Crystal; Space group; Case; Method; Remark; Result; experiment
monoclinic Co1 Ni2 Pt1 Si4; Pm, No. 6; +2% axial strain in the [100] direction; PET-OMat-S (machine-learned potential); -; "total energy per atom referenced to zero strain 2.556 meV per atom; longitudinal stress in uniaxial tension (+) or compression (−) 3.045 GPa"; -
rhombohedral Ga1 Hf2 Mn3; R-3m, No. 166; pressurized to 20 GPa; r2SCAN meta-GGA; -; electronic density of states near the Fermi level (within about 0.2 eV) 0.721 states/eV per atom; -
tetragonal Mo1 Ta2 Ti1; P42/mmc, No. 131; -; EAM (force field); -; "VRH shear modulus G 66.06 GPa; Young's modulus (Voigt–Reuss–Hill average) 176.1 GPa; largest normal-mode wavenumber at the simulation cell's Brillouin-zone center 260.2 cm-1; energy relative to the Fm-3m ordering -2.914 meV per atom; isotropic Poisson ratio (VRH) 0.333; longitudinal wave velocity of the polycrystalline aggregate 4.656 km s⁻¹"; -
tetragonal Cu1 Mo8; I4/mmm, No. 139; -; PET-OMat-S (machine-learned potential); -; atomic volume 15 Å³/atom; -
RbKNb2O6; Amm2; -; rSCAN; doubtful: it includes the strain energy of another functional's geometry; formation energy from the elements -2.8 eV atom⁻¹; -
hexagonal N1 Zr3; P6322, No. 182; -; WC; doubtful: the average over energy may be far from the value at the Fermi level itself, and can even change the other way; electronic density of states near the Fermi level (within about 0.2 eV) 0.667 states/eV per atom; -
FeCoRuGe; P3m1; P3m1 order with 33% unlike pairs; r2SCAN meta-GGA; -; "a-axis lattice constant 4.131 Å; unit-cell parameter c 10.14 Å; calculated density 9.591 g/cc; average nearest-neighbor distance 2.476 Å"; -
orthorhombic zirconium disilicide (ZrSi2); Cmcm, No. 63; -; r2SCAN meta-GGA; -; atomic volume 17 Å³/atom; volume = 16.71 Å³/atom (diffraction)
B4P3As; I-42m; -2% uniaxial strain along [001]; PET-OMat-S (machine-learned potential); -; atomic volume 12 Å³/atom; -
orthorhombic Al5 Co6 Ti1; Cmmm, No. 65; -; rVV10; -; electronic density of states near the Fermi level (within about 0.4 eV) 0.615 states/eV per atom; -
tetragonal Co1 Cr8; I4/mmm, No. 139; -; MACE-MPA-0 (machine-learned potential); -; "VRH shear modulus G 108.3 GPa; Young's modulus (Voigt–Reuss–Hill average) 269.9 GPa; second-order elastic constant C11 338.3 GPa; second-order elastic constant C12 93.08 GPa; second-order elastic constant C13 97.10 GPa; second-order elastic constant C33 341.0 GPa"; -
monoclinic antimony phosphide (SbP); C2/m, No. 12; pressurized to 0.5 GPa; DFT (PBEsol); -; "electronic density of states near the Fermi level (within about 0.2 eV) 0.235 states/eV per atom; mean Fermi velocity ⟨v_F⟩ 9.489 10⁵ m/s"; -